{"compound": "CuMgS2", "space_group": "P-4m2", "method": "GGA-PBE", "density [g/cc]": 3.070, "avg. NN distance rNN [Å]": 2.340, "lattice parameter a [Å]": 3.827, "unit-cell edge length c [Å]": 5.613, "mean Mg-site bond distance (CN = 4) [Å]": 2.445}
{"compound": "Cl4 Ti1", "space_group": "P2/c", "method": "PBE+D3(BJ)", "density [g/cc]": 2.540, "avg. NN distance rNN [Å]": 2.256, "lattice parameter a [Å]": 6.106, "b-axis length [Å]": 7.217, "unit-cell edge length c [Å]": 5.911, "lattice angle β of the conventional cell [deg]": 107.8, "measured": "Cl4 Ti1 (P21/c): density = 2.06 g/cm³ (solid state)"}
{"compound": "MnTe", "space_group": "Fm-3m", "system": "spins alternating (001) planes", "method": "GGA-PBEsol", "density [g/cc]": 6.832, "avg. NN distance rNN [Å]": 2.800, "measured": "MnTe (hexagonal, P63/mmc): density = 6 g/cm³ (298 K)"}
{"compound": "ZrIr2", "space_group": "Fd-3m", "method": "GGA-PBE", "density [g/cc]": 15.44, "avg. NN distance rNN [Å]": 2.776, "lattice parameter a [Å]": 7.424, "mean Zr-site bond distance (CN = 16) [Å]": 3.112, "measured": "a = 7.359 Å (diffraction)"}
{"compound": "Ag1 Al2 Co1", "space_group": "P4/mmm", "system": "AFM stacking of FM (001) layers", "method": "GGA-PBEsol", "density [g/cc]": 6.736, "avg. NN distance rNN [Å]": 2.540}
{"compound": "ordered Mo0.5W0.5S0.5Se1.5", "space_group": "P3m1", "method": "PBE+D3(BJ)", "density [g/cc]": 7.952, "avg. NN distance rNN [Å]": 2.488, "lattice parameter a [Å]": 3.243, "unit-cell edge length c [Å]": 12.58, "mean Mo-site bond distance (CN = 6) [Å]": 2.519}
{"compound": "Li4AsH", "space_group": "I41/a", "method": "GGA-PBEsol", "density [g/cc]": 1.938, "avg. NN distance rNN [Å]": 1.974, "lattice parameter a [Å]": 5.335, "unit-cell edge length c [Å]": 12.48, "mean As-site bond distance (CN = 8) [Å]": 2.548}
{"compound": "Co1 Pd1 Si2", "space_group": "Pmc2_1", "method": "GGA-PBE", "density [g/cc]": 6.917, "avg. NN distance rNN [Å]": 2.320, "lattice parameter a [Å]": 3.259, "b-axis length [Å]": 6.063, "unit-cell edge length c [Å]": 5.383, "mean Co-site bond distance (CN = 10) [Å]": 2.522}
{"compound": "Li2 Nb1 O6 Sb1", "space_group": "P4/m", "method": "r²SCAN", "density [g/cc]": 4.807, "avg. NN distance rNN [Å]": 2.042, "lattice parameter a [Å]": 5.358, "unit-cell edge length c [Å]": 3.905, "mean Sb-site bond distance (CN = 6) [Å]": 1.960}
{"compound": "K2Ge2PSb", "space_group": "P3m1", "method": "GGA-PBE", "density [g/cc]": 3.524, "avg. NN distance rNN [Å]": 2.876, "lattice parameter a [Å]": 4.014, "unit-cell edge length c [Å]": 12.70, "mean Ge-site bond distance (CN = 3) [Å]": 2.629}
{"compound": "Cd1 S1 Te4", "space_group": "Pmn2_1", "method": "GGA-PBEsol", "density [g/cc]": 5.877, "avg. NN distance rNN [Å]": 2.699, "lattice parameter a [Å]": 8.567, "b-axis length [Å]": 7.863, "unit-cell edge length c [Å]": 5.494, "mean first-shell distance at the Te site [Å]": 2.752}
{"compound": "Ba2HfPbO6", "space_group": "P4/mmm", "method": "r²SCAN", "density [g/cc]": 8.304, "avg. NN distance rNN [Å]": 2.271, "lattice parameter a [Å]": 4.232, "unit-cell edge length c [Å]": 8.445, "mean Hf-site bond distance (CN = 4) [Å]": 2.086}
{"compound": "Mg1 S3 Sn1", "space_group": "P1", "method": "r²SCAN", "density [g/cc]": 3.588, "avg. NN distance rNN [Å]": 2.496, "lattice parameter a [Å]": 3.705, "b-axis length [Å]": 6.313, "unit-cell edge length c [Å]": 9.675, "mean Sn-site bond distance (CN = 6) [Å]": 2.592}
{"compound": "ordered Sn1.5Ge0.5C", "space_group": "C222_1", "method": "GGA-PBE", "density [g/cc]": 6.226, "avg. NN distance rNN [Å]": 2.297, "lattice parameter a [Å]": 5.496, "b-axis length [Å]": 16.10, "unit-cell edge length c [Å]": 5.459, "mean first-shell distance at the Sn site [Å]": 2.263}
{"compound": "Re1 S3 Se1 Ti1", "space_group": "P3m1", "method": "PBE+D3(BJ)", "density [g/cc]": 6.137, "avg. NN distance rNN [Å]": 2.422, "lattice parameter a [Å]": 3.296, "unit-cell edge length c [Å]": 11.77, "mean Ti-site bond distance (CN = 6) [Å]": 2.473}
{"compound": "Ti3Si3N8", "space_group": "R-3m", "method": "GGA-PBE", "density [g/cc]": 4.119, "avg. NN distance rNN [Å]": 1.918, "lattice parameter a [Å]": 5.716, "unit-cell edge length c [Å]": 14.53, "mean first-shell distance at the Ti site [Å]": 1.984}